VPtSSe3 (Pm); r²SCAN+D3(BJ); formation energy from the elements -0.64 eV per atom
InGa5B2P8 (R3m); HISS+SOC; calculated energy gap 1.15 eV
LaCuSnS3 (P21/m), +2% biaxial strain in the (001) plane; vdW-DF-cx; mean atomic volume 23.0 A^3/atom
LaAgMgAl4 (P4/mmm); r2SCAN meta-GGA (remark: without LO-TO splitting); highest phonon wavenumber at q = 0 (without LO–TO splitting) 292 cm^-1
GaAl2B2N5 (Imm2); DFT (PBEsol); polycrystalline longitudinal sound velocity 10.60 km s⁻¹; polycrystalline shear wave velocity 6.245 km s⁻¹; Debye temperature from elastic wave velocities 1005 K
RhPdO2 (R-3m), -3% uniaxial strain along [11-20]; r2SCAN meta-GGA; mean atomic volume 11.9 A^3/atom
K2AcLuSe4 (P2/m); DFT (PBEsol); polycrystalline shear wave velocity 2.004 km s⁻¹; Debye temperature from elastic wave velocities 212.3 K
Heusler ZrNi2In; PET-OMat-S (machine-learned potential); formation energy from the elements -0.43 eV per atom
ZnTlAlSeTe3 (P1); DFT-LDA; mean atomic volume 29.5 A^3/atom
Au2S (Pn-3m), at 2 GPa; DFT (PBEsol); bulk modulus B 92 GPa; vs experiment: Au2S (cubic cuprite-type, Pn-3m) at ambient pressure: bulk modulus = 18.6 GPa (powder, 300 K, diamond-anvil cell synchrotron XRD)
KLu2FeSe6 (R-3); HSE06 hybrid DFT; mean atomic volume 29.3 A^3/atom
Al2AsSb (P-4m2), -1.5% uniaxial strain along [110]; DD-PBE0; calculated minimum direct band gap 1.105 eV
RhPt5 (C2/m), +2.4% uniaxial strain along [100]; SevenNet-0 (machine-learned potential); mean atomic volume 15.5 A^3/atom
Na2In2TeSe3 (C2); DFT (PBEsol); mean atomic volume 31.6 A^3/atom
Sc2Ni2Te (P-6m2), on the lattice of Y2Ni2Te; DFT (PBEsol); total magnetic moment per atom 0.02 μ_B/atom
TaNb2Mo3 (P4/mmm); DFT (PBEsol); resistivity–mean free path product in the basal plane 6.320 10⁻¹⁶ Ω m²; c-axis resistivity–mean free path product 7.207 10⁻¹⁶ Ω m²; VRH Poisson's ratio 0.330; polycrystalline longitudinal sound velocity 5.692 km s⁻¹; polycrystalline shear wave velocity 2.864 km s⁻¹; Debye temperature from elastic wave velocities 377.1 K
RbKLi2Se2 (P4mm), -1.5% biaxial strain in the (110) plane; DD-RSH-CAM; calculated minimum direct band gap 4.508 eV
Ca2PdRh (Fm-3m); PET-OMat-S (machine-learned potential); polycrystalline longitudinal sound velocity 3.897 km s⁻¹; polycrystalline shear wave velocity 1.848 km s⁻¹; Debye temperature from elastic wave velocities 224.5 K
PtCu2Al3 (Cmmm); HSE06 hybrid DFT; N(E) within ~0.2 eV of E_F 0.210 states/eV per atom
AlVO4 (Cmcm); MGGAC (remark: doubtful); electron band mass 2.47 m₀
AlZrTa (Cmme); PET-OMAD-S (machine-learned potential); formation energy from the elements -0.06 eV per atom
Ni3In2Se2 (R-3m), at 4 GPa; r2SCAN meta-GGA; change in cell volume -4.301 %
Cd4Zn3S5Te2 (R3m), at 4.5 GPa; HISS; calculated energy gap 0.76 eV
GaAl2PSb2 (P3m1); DFT (PBEsol) (remark: doubtful: the gap is so narrow that the bands may be crossed or inverted); calculated minimum direct band gap 0.080 eV